rev-vdW-DF2 run on NaSn intermetallic [P4/mmm] finished: ⟨vF⟩ = 10.03 10⁵ m/s
DFT-PBEsol run on ilmenite magnesium metatitanate finished: B0 = 175 GPa; vs expt.: bulk modulus 161 GPa (single crystal, high-pressure single-crystal X-ray diffraction)
DFT-PBEsol run on cubic lithium sulphide, uniaxial ε_[111] = -3%, ε⊥ = 0 finished: average nearest-neighbor distance = 2.392 Å, distance from lithium to the closest atom in its first coordination shell = 2.392 Å, distance from Li to its farthest first-shell neighbor = 2.435 Å
DFT-r2SCAN run on Ta2Si (ditantalum silicide) [I4/mcm] finished: ρph(300 K) in the ab plane = 42.53 micro-ohm cm, phonon-limited resistivity along the c axis at 300 K = 26.66 micro-ohm cm, electron-phonon coupling parameter = 0.396, mean free path le of conduction electrons at 300 K = 5.233 nm; vs expt.: resistivity 124 μΩ cm (C16)
PW91 run on Ti2InC MAX phase finished: DOS near EF (about ±0.2 eV) = 0.321 states/eV per atom
DFT (LDA) run on L12 TaCo3, uniaxially strained by +1% along [001] finished: DOS near EF (about ±0.2 eV) = 1.024 states/eV per atom, ⟨vF⟩ = 2.544 10⁵ m/s
DFT (LDA) run on K2MgZnF6 [Fm-3m] finished: arithmetic mean of the Voigt and Reuss shear moduli = 46.07 GPa, Hill Young's modulus EH = 118.2 GPa, frequency of the highest optical mode at Γ in the computed cell = 551.8 1/cm, formation energy referenced to the Pm-3m phases of KZnF3 and KMgF3 = 1.544 meV/atom, Poisson's ratio νH in the Hill approximation = 0.283, longitudinal acoustic velocity (polycrystalline average) = 6.311 km s⁻¹
DFT-PBEsol run on MgZn2S3 (magnesium zinc sulfide) [I-4m2] finished: volume per atom = 20.3 Å³/atom